Calculated properties

- NaAsS₂ [Pm, #6]: HSE06 calculated direct gap E_g^dir 0.82 eV [experiment: NaAsS2 (P21/c): band gap 2.23 eV]